First-principles data

crystal	symmetry	system	theory	result	measured
Al$_{4}$AsSb$_{3}$	P3m1, #156	uniaxially strained by +1.5% along [0001]	HSE	calculated band-gap energy 0.93 eV	-
Li$_{3}$PTeSe$_{3}$	Cm, #8	(100) biaxial strain, ε = +0.75%	GGA-PBEsol	volume per atom 23.9 Å³ per atom	-
MgTiGa$_{2}$	P4/mmm, #123	-	HSE03	density of electronic states g(E) within roughly 0.2 eV on either side of the Fermi level 0.303 states/eV per atom; average band velocity magnitude at E$_{F}$ 6.367 10⁵ m/s	-
KLaSn$_{2}$O$_{6}$	C2/m, #12	-	r²SCAN	mean distance d$_{avg}$ of the 5 nearest atoms from the Sn site 2.036 Å	-
lithium	Im$\bar{3}$m, #229	uniaxially strained by +1.2% along [001]	HISS	volume per atom 21.3 Å³ per atom	unstrained Li (Im-3m): volume = 21.63 Å³/atom (293 K, diffraction)
Ga3Al2P2Sb3	R3m	-0.5% biaxial strain in the (0001) plane	PET-OMAD-S (machine-learned potential)	energy relative to the unstrained structure 0.523 meV/atom; average in-plane stress (tensile positive) -0.668 GPa	-
HfCrSi$_{2}$C$_{4}$	P3m1, #156	-	GGA-PBEsol	volume per atom 11.7 Å³ per atom	-
Cd$_{2}$Hg$_{2}$ZnS$_{5}$	Cm, #8	-	GGA-PBEsol	bulk elastic modulus 64 GPa	-
Ca$_{2}$Cu$_{3}$Si	R$\bar{3}$m, #166	-	SG4	E$_{form}$ -0.22 eV/atom	-
BiAg2GaS4	I-4	-	r2SCAN+D3(BJ)-ATM	volume per atom 24.4 Å³ per atom	-
GaB$_{4}$P$_{4}$Sb	Imm2, #44	-	GGA-PBEsol	density of electronic states g(E) within roughly 0.2 eV on either side of the Fermi level 0.050 states/eV per atom; shear modulus (VRH average) 102.0 GPa; VRH Young's modulus 243.2 GPa; VRH Poisson's ratio 0.192; calculated Vickers hardness (empirical relation) 15.40 GPa; speed of sound (longitudinal, polycrystalline) 7.999 km s⁻¹	-
La$_{4}$SnSe$_{3}$	I4/mmm, #139	-	HISS	bulk elastic modulus 67 GPa	-